DFT results

| formula | space group | case | functional | formation energy [eV per atom] | lab value |
|---|---|---|---|---|---|
| β-iron monoboride | Pnma | - | r²SCAN | -0.2 | formation enthalpy = -73 kJ/mol (quoted from thermochemical reference data) |
| orthorhombic InAu3Ba6 | Amm2 | - | r²SCAN | -0.6 | - |
| trigonal V2UO6 | P-31m | - | r²SCAN | -3.0 | - |
| tetragonal V2NbP | P42/n | - | r²SCAN | -0.7 | - |
| triclinic Fe2V4Zr3 | P-1 | - | r²SCAN | -0.1 | - |
| orthorhombic Nb6LiCl19 | Pmma | - | r2SCAN+rVV10 | -1.7 | - |
| NbZn6 | Fm-3m | - | r²SCAN | 0.0 | - |
| monoclinic Ag2B2TeSe3 | C2 | - | HSE | -0.1 | - |
| monoclinic CaSi7N10 | Pc | - | r²SCAN | -1.3 | - |
| orthorhombic La3SbN2 | Pmmn | - | r2SCAN+rVV10 | -1.6 | - |
| orthorhombic GaFe14Ge | Cmmm | - | r²SCAN | 0.0 | - |
| tetragonal GaZnCu2La | P4/nmm | nonmagnetic calculation | r²SCAN | -0.4 | - |
| ilmenite-type zinc metastannate | - | - | r²SCAN | -1.7 | - |
| orthorhombic Sn6Zn3Sr2 | Cmcm | - | r²SCAN | -0.3 | - |
| La6UO12 | R-3 | - | HSE | -3.6 | - |
| cubic Cs2SiI6 | Fm-3m | - | r2SCAN+rVV10 | -1.0 | - |